Calculated properties

According to r²SCAN+SOC, In3BAsSb3 in R3m has an average DOS within approximately ±0.2 eV of the Fermi level of 0.067 states/eV per atom.
At the WC level, CoNi3 in I4/mmm shows an average DOS within approximately ±0.2 eV of the Fermi level of 1.296 states/eV per atom, a Fermi velocity averaged over the Fermi surface of 2.557 10⁵ m/s, a spin polarisation near the Fermi level of -74.40 % and a maximum local spin moment of 1.741 μ_B. As measured, CoNi3 (alloy, Fm-3m) has an ordered moment of 1.9 μB (for Co, neutron diffuse scattering).
According to BEEF-vdW, ZrTiBSe in P-6m2 has an average DOS within approximately ±0.2 eV of the Fermi level of 0.522 states/eV per atom.
At the AM05 level, Sc2AgAl in P4/mmm (on the lattice of Sc2CuAl) shows an average DOS within approximately ±0.2 eV of the Fermi level of 0.688 states/eV per atom and a Fermi velocity averaged over the Fermi surface of 3.008 10⁵ m/s.
According to OFR2, GaWCN in P3m1 (on the lattice of AlWCN) has an average DOS within approximately ±0.2 eV of the Fermi level of 0.237 states/eV per atom and a Fermi velocity averaged over the Fermi surface of 4.519 10⁵ m/s.
At the LAK level, rock-salt HfN in Fm-3m (+2.4% uniaxial strain along [111]) shows an average DOS within approximately ±0.2 eV of the Fermi level of 0.298 states/eV per atom and a Fermi velocity averaged over the Fermi surface of 10.80 10⁵ m/s.
At the PBEsol level, ScHfRuNi in F-43m shows an average DOS within approximately ±0.2 eV of the Fermi level of 0.675 states/eV per atom, a Fermi velocity averaged over the Fermi surface of 4.479 10⁵ m/s, an arithmetic mean of the Voigt and Reuss shear moduli of 58.44 GPa, a Young's modulus (Voigt–Reuss–Hill average) of 156.7 GPa, a c11 of 224.1 GPa and a c12 of 133.3 GPa.
According to r2SCAN, NbZrSnSe6 in R3 has an average DOS within approximately ±0.2 eV of the Fermi level of 0.289 states/eV per atom.
According to PBEsol, Ga3AlNAs3 in Cm has an average DOS within approximately ±0.2 eV of the Fermi level of 0.065 states/eV per atom.
According to SOGGA, IrAgIn2 in Pmmm (on the lattice of IrRhIn2) has an average DOS within approximately ±0.2 eV of the Fermi level of 0.335 states/eV per atom and a Fermi velocity averaged over the Fermi surface of 7.109 10⁵ m/s.
According to HSE06, GdSnN in P4/nmm has an average DOS within approximately ±0.2 eV of the Fermi level of 0.369 states/eV per atom, a spin polarisation near the Fermi level of 40.13 % and a maximum local spin moment of 6.931 μ_B.
According to r2SCAN, PtSnSb in Pmn21 has an average DOS within approximately ±0.2 eV of the Fermi level of 0.311 states/eV per atom, a directionally averaged bare plasma frequency of 4.815 eV and a ρ × λ (directional average) of 18.63 10⁻¹⁶ Ω m².
According to BEEF-vdW, Cu3Sn in P63/mmc (remark: doubtful) has an average DOS within approximately ±0.2 eV of the Fermi level of 0.295 states/eV per atom.
At the r2SCAN level, V4N in Cmmm shows an average DOS within approximately ±0.2 eV of the Fermi level of 0.502 states/eV per atom, a directionally averaged bare plasma frequency of 4.066 eV and a ρ × λ (directional average) of 12.47 10⁻¹⁶ Ω m².
According to LAK, TiTa3 in Cmcm has an average DOS within approximately ±0.2 eV of the Fermi level of 1.452 states/eV per atom.
According to LDA, Ti2IrN in R-3m has an average DOS within approximately ±0.2 eV of the Fermi level of 0.723 states/eV per atom and a Fermi velocity averaged over the Fermi surface of 3.653 10⁵ m/s.